Experiment gives TlInSe2 (I4/mcm) a = 8.084, c = 6.844 Å (TlSe type, 298 K, X-ray powder diffraction) and a density of 7.18 g/cm³ (tetragonal, single crystal, 293 K). DFT (PBEsol) predicts that tetragonal TlInSe2 (#140) has a lattice parameter a of 7.987 Å, a c-axis length of 6.815 Å, a theoretical density of 7.290 g/cm^3 and an average nearest-neighbor distance of 2.816 Å. DFT (PBEsol) gives ordered Ta0.5Nb0.5Ru (#123) a lattice parameter a of 3.029 Å, a c-axis length of 6.788 Å, a theoretical density of 12.69 g/cm^3 and an average nearest-neighbor distance of 2.697 Å. Experiment gives KBr (Fm-3m) a shear modulus of 7.86 GPa (rock salt, 300 K, Hill average of single-crystal constants, ultrasonic pulse), a Young's modulus of 27 GPa, a C11 of 34.6 GPa (adiabatic), a C12 of 5.8 GPa (adiabatic) and a C44 of 5.1 GPa (NaCl structure, 298 K, adiabatic). DFT (PBEsol) gives rock-salt KBr (Fm-3m) a modulus of rigidity (Hill average) of 8.17 GPa, a Hill-averaged Young's modulus of 20.85 GPa, an elastic stiffness coefficient c11 of 36.99 GPa, an elastic stiffness coefficient c12 of 4.81 GPa and an elastic stiffness coefficient c44 of 5.00 GPa. In the lab, unstrained ZrAg (P4/nmm) shows a volume of 19.85 Å³/atom (diffraction). DFT (PBEsol) predicts that gamma-CuTi-type ZrAg (+2.4% uniaxial strain along [110]) has an atomic volume of 19.6 Å³/atom. r2SCAN meta-GGA predicts that fcc Ti (+0.8% biaxial strain in the (111) plane) has a product of resistivity and electron mean free path in the ab plane of 5.998 10⁻¹⁶ Ω m², a c-axis resistivity–mean free path product of 6.134 10⁻¹⁶ Ω m², a strain energy per atom of 1.600 meV/atom and a mean in-plane normal stress in the tension-positive convention of 1.760 GPa. Experimentally, LaIn3 (Pm-3m) has a Debye temperature of 170 K (AuCu3 type, calorimetric, specific heat). DFT (PBEsol) predicts that LaIn3 (#221) has a ν_VRH of 0.264, an isotropic aggregate V_P of 3.654 km s⁻¹, a transverse wave speed c_T in a polycrystalline solid of 2.070 km s⁻¹ and a Debye characteristic temperature from elastic data of 231.2 K. DFT (PBEsol) gives SiGe (P-3m1) (+1.2% uniaxial strain along [0001]) a Debye characteristic temperature from elastic data of 436.7 K. Measurements on NbN (NaCl type, Fm-3m) find a density of 8.4 g/cm³. r2SCAN meta-GGA predicts that NbN (#186) has a theoretical density of 6.765 g/cm^3, an average nearest-neighbor distance of 1.973 Å, a lattice parameter a of 3.176 Å, a c-axis length of 6.009 Å and a minimum nearest-neighbour distance for Nb of 1.973 Å. r2SCAN meta-GGA gives W2MoN3 (P-6m2) an E_f of -0.26 eV per atom. PET-OMAD-S (machine-learned potential) predicts that α-Zr (P63/mmc) (at 2 GPa) (remark: without LO-TO splitting) has a highest-frequency Γ mode without LO–TO splitting of 170 1/cm. LAK gives KTaO3 (#221) (at 5 GPa) (remark: doubtful) an orientationally averaged effective hole mass (harmonic average) of 1.476 m_e. Experiment gives CuRhO2 (R-3m) a = 3.075, c = 17.165 Å (diffraction). DFT (PBEsol) gives 3R-CuRhO2 a lattice parameter a of 3.071 Å, a c-axis length of 16.95 Å, a theoretical density of 7.143 g/cm^3 and an average nearest-neighbor distance of 1.879 Å. DFT-LDA predicts that Cs4I3Cl (Im-3m) has an average electronic part of the relative permittivity of 3.557, a long-wavelength refractive index n_∞ averaged over polarisation directions of 1.886 and a birefringence (n_e − n_o) of 0.000. EAM (force field) predicts that TiAgAl2 (#187) (remark: doubtful: it relaxed to a cell whose proportions differ from the given one's by over 8%; without LO-TO splitting) has a highest-frequency Γ mode without LO–TO splitting of 268 1/cm. r2SCAN meta-GGA gives ordered MoAs0.5P0.5 (#187) a Debye characteristic temperature from elastic data of 534.2 K. Measurements on AlP (F-43m) find a smallest direct gap of 3.6 eV (298 K). r2SCAN meta-GGA gives cubic AlP a computed lowest direct band-gap energy E_dir of 3.892 eV. As measured, LaCuO2 (R-3m) has a highest zone-centre phonon of 652 cm⁻¹ (3-layer polytype, powder, Raman). DFT (PBEsol) predicts that delafossite LaCuO2 (R-3m) (remark: without LO-TO splitting) has a highest-frequency Γ mode without LO–TO splitting of 648 1/cm. When unstrained LaH2 (Fm-3m) is measured, the resistivity is 30 μΩ cm (295 K). DFT (PBEsol) predicts that fluorite-type LaH2 (Fm-3m) (+3% biaxial strain in the (001) plane, other dimensions held) has a lowest zone-center optical phonon frequency (negative if imaginary) of 769.7 1/cm, a basal-plane ρ_e-ph at 300 K of 19.13 micro-ohm cm, a phonon-limited resistivity along the c axis at 300 K of 17.63 micro-ohm cm, an electron-phonon coupling strength λ of 0.204 and an electron mean free path λ (300 K) of 9.603 nm. DFT (PBEsol) gives L12 TaRh3 (remark: without LO-TO splitting) a highest-frequency Γ mode without LO–TO splitting of 229 1/cm. Experiment gives unstrained PbSe (NaCl type, Fm-3m) an electron mass of 0.3 m_e (300 K, density-of-states). DFT (PBE) predicts that rock-salt PbSe (#225) (+2.25% biaxial strain in the (001) plane, other dimensions held) has a conduction-band effective mass of 0.13 m_e. DFT (PBEsol) predicts that α-quartz SiO2 (P3121) (at 2 GPa) has a ΔV/V_0 of -5.380 %. In experiments on Li (Im-3m), the plasma energy is 6.4 eV (by fitting optical data). r2SCAN meta-GGA gives Li (Fm-3m) a DOS near E_F (about ±0.2 eV) of 0.458 states/eV per atom, an average Fermi velocity of 8.778 10⁵ m/s, a ħω_p (directional average) of 6.902 eV and an orientation-averaged ρλ product of 9.603 10⁻¹⁶ Ω m². As measured, NaNCSe (Pnma) has a highest zone-centre phonon of 2101 cm⁻¹ (powder, Raman). PET-OMAD-S (machine-learned potential) gives NaNCSe (#160) (remark: without LO-TO splitting) a highest-frequency Γ mode without LO–TO splitting of 2033 1/cm. DFT (PBEsol) gives NaInSe2 (#166) a bulk modulus of 42 GPa.